Computed values

HSE06 run on Ba3Ag3AuIn2 in Cm finished: calculated band gap Eg = 0.00 eV
HSE06 run on Ni3Sb2 in Ibam, with the lattice vectors of Pd3Sb2 finished: calculated band gap Eg = 0.00 eV
HSE06 run on Ga7N2P5 in I-4m2, ε_[001] = +2.25%, uniaxial finished: calculated band gap Eg = 1.09 eV
TPSSh run on CdGa2GeAs4 in I-42m finished: calculated band gap Eg = 0.68 eV
vdW-DF2 run on Mn3Co2Pt3Ni4 in P2/m finished: calculated band gap Eg = 0.00 eV
rVV10 run on C2N2O6S2 in C2/c, at 6 GPa finished: calculated band gap Eg = 3.55 eV
MS-PBEl run on Zr4S5Te3 in Pm finished: calculated band gap Eg = 0.00 eV
HSE06+D3 run on C8H4N2 in P21/c, at 1.5 GPa finished: calculated band gap Eg = 4.06 eV
DD-r²SCANH run on carbon diselenide (CSe2) in Cmce finished: calculated band gap Eg = 4.28 eV
B3PW91 run on NaCaSbCl6 in P312 finished: calculated band gap Eg = 4.66 eV
HSE06 run on ZrTiFe2Ir2In2 in P-4m2 finished: calculated band gap Eg = 1.07 eV
HSE06+D3(BJ) run on MgVI4 in C2/m, spins up-up-down finished: calculated band gap Eg = 3.78 eV
PBEsol+D3(BJ)+SOC run on In3GaS4 in P3m1, with the lattice vectors of In3GaSe4 finished: calculated band gap Eg = 0.45 eV
HSE06 run on layered lithium niobite, -3.6% axial strain along [11-20] at fixed cross-section finished: calculated band gap Eg = 2.32 eV
HSE06 run on Ba3GeO in Pm-3m, with the lattice vectors of Ba3SiO finished: calculated band gap Eg = 0.00 eV; vs expt.: unstrained Ba3GeO (orthorhombic inverse perovskite, Pnma): band gap 0.58 eV (ceramic, 300 K, diffuse reflectance)
GW (G₀W₀@PBEsol) run on Sn4Se3SC4N4F4 in Pm, (001) biaxial strain, ε∥ = +1.5%, ε⊥ = 0 finished: calculated band gap Eg = 3.89 eV
WC run on CaPtP6 in C2/m finished: calculated band gap Eg = 0.17 eV
PBEsol+D3(BJ) run on TlSeS in P21/c, at 6 GPa finished: calculated band gap Eg = 0.00 eV
HISS+SOC run on Cr3B4 in Immm finished: calculated band gap Eg = 0.00 eV; vs expt.: band gap 0 eV (metallic, no gap)
PBEsol run on Ru3Ni2Co2 in R-3m, with the lattice vectors of Ru3Rh2Co2 finished: calculated band gap Eg = 0.00 eV
optB88-vdW run on NaCl-type mercury selenide, at 6 GPa finished: calculated band gap Eg = 0.00 eV; vs expt.: HgSe (F-43m) at ambient pressure: band gap 0.0 eV (zero-gap material)
HSE06 run on MgLaNi2P2 in P-3m1 finished: calculated band gap Eg = 0.00 eV
vdW-DF2 run on A15 Zr3Au in Pm-3n finished: calculated band gap Eg = 0.00 eV; vs expt.: band gap 0 eV (a metal, no gap)
GW (G₀W₀@r²SCAN) run on Mg2HgSe2Te in Cm finished: calculated band gap Eg = 2.35 eV
PBEsol run on CsSe3 in P-1 finished: calculated band gap Eg = 0.76 eV
HSE06 run on In6PBi2Sb3 in Cm, ε_[001] = +1%, uniaxial finished: calculated band gap Eg = 0.00 eV
HSE06 run on Au2SnSb2 in R-3m, +3% biaxial strain in the (0001) plane finished: calculated band gap Eg = 0.00 eV
HSE06 run on RbHf2Cl6 in P-31m finished: calculated band gap Eg = 0.00 eV
r²SCAN run on SbInO3 in Pnma, applied [010]–[001] shear of +2.4% finished: calculated band gap Eg = 2.19 eV
GW (G₀W₀@HSE06) run on SrCF in C2/m, -4.5% equibiaxial strain in (001) finished: calculated band gap Eg = 6.83 eV
r²SCAN run on AlSH in P-6m2 finished: calculated band gap Eg = 0.00 eV
rVV10 run on C3S8 in P-1, at 1 GPa finished: calculated band gap Eg = 1.15 eV